{"formula": "B3 beryllium selenide", "xc": "r2SCAN", "average volume per atom [Å³/atom]": 17.2}
{"formula": "monoclinic Ni₄HgSb", "sg": "C2/m, #12", "xc": "MACE-MPA-0 (machine-learned potential)", "average volume per atom [Å³/atom]": 14.1}
{"formula": "trigonal GaInAsSb", "sg": "P3m1, #156", "case": "-0.75% biaxial strain parallel to (112̄0)", "xc": "r2SCAN", "average volume per atom [Å³/atom]": 28.5}
{"formula": "rhombohedral HfSTe", "sg": "R3̄m, #166", "xc": "r2SCAN+D3(BJ)", "average volume per atom [Å³/atom]": 26.8}
{"formula": "LuHBr2", "sg": "P63/mmc", "xc": "rVV10", "average volume per atom [Å³/atom]": 21.4}
{"formula": "Ni3Sn", "sg": "P63/mmc", "case": "-1.2% uniaxial strain along [1-100]", "xc": "r2SCAN", "average volume per atom [Å³/atom]": 12.5, "measured": "unstrained Ni3Sn (P63/mmc): volume = 12.89 Å³/atom (diffraction)"}
{"formula": "tetragonal HfCoNiSi₂", "sg": "I4̄m2, #119", "xc": "PET-OMat-S (machine-learned potential)", "average volume per atom [Å³/atom]": 13.4}
{"formula": "cubic V₃Fe", "sg": "Pm3̄n, #223", "case": "-1.5% biaxial strain parallel to (001)", "xc": "r2SCAN+rVV10", "average volume per atom [Å³/atom]": 11.9}